B2AsSb in R3m, (11-20) in-plane biaxial strain of +1.5%; DFT (PBEsol); unit cell dimension a 3.582 Å; unit cell dimension c 17.67 Å; calculated density 5.597 g/cm3; mean nearest-neighbour (NN) spacing 2.132 Å; minimum first-shell coordination distance d_min of B 2.078 Å; distance from boron to the furthest atom in its first coordination sphere 2.306 Å
β-SrCN2 in R-3m, +1.6% biaxial strain in the (0001) plane; DFT (PBEsol); unit cell dimension a 4.009 Å; unit cell dimension c 14.91 Å; calculated density 3.064 g/cm3; mean nearest-neighbour (NN) spacing 1.586 Å; minimum first-shell coordination distance d_min of Sr 2.629 Å; distance from strontium to the furthest atom in its first coordination sphere 2.629 Å [expt.: unstrained SrCN2 (R-3m): a = 3.973, c = 15.028 Å (293 K, diffraction)]